Calculated properties

Tersoff (force field) predicts that SiC (I-4m2) (-2% biaxial strain in the (001) plane) has an atomic volume of 10.4 Å^3/atom. Experimentally, unstrained SiC (R3m) has a volume of 10.33 Å³/atom (diffraction).
SCAN gives Co₃Pd (P6̄m2) an atomic volume of 11.8 Å^3/atom.
PET-OMat-S (machine-learned potential) gives tetragonal perovskite TiPbO₃ (+1% biaxial strain in the (110) plane) (remark: doubtful: it relaxed to a cell whose proportions differ from the given one's by over 8%) an atomic volume of 14.3 Å^3/atom. In experiments on unstrained TiPbO3 (P4mm), the volume is 12.68 Å³/atom (298 K, diffraction).
GFN1-xTB (tight binding) gives ZrSi₂N₄ (Pm) (-1% uniaxial strain along [100]) an atomic volume of 12.6 Å^3/atom.
r2SCAN gives TiSiO4 (Cmmm) an atomic volume of 9.1 Å^3/atom.
PBE predicts that SnF₂ (P4₁2₁2) (-1.6% uniaxial strain along [100]) has an atomic volume of 19.9 Å^3/atom. Experiment gives unstrained SnF2 (P212121) a volume of 18.11 Å³/atom (diffraction).
r2SCAN predicts that ordered Sn₀.₇₅Ge₀.₂₅O₂ (Cmmm) has an atomic volume of 11.4 Å^3/atom.
PBE gives zinc blende FeN (F4̄3m) (+2.4% biaxial strain in the (001) plane) an atomic volume of 9.7 Å^3/atom. Experiment gives unstrained FeN (F-43m) a volume of 9.99 Å³/atom (diffraction).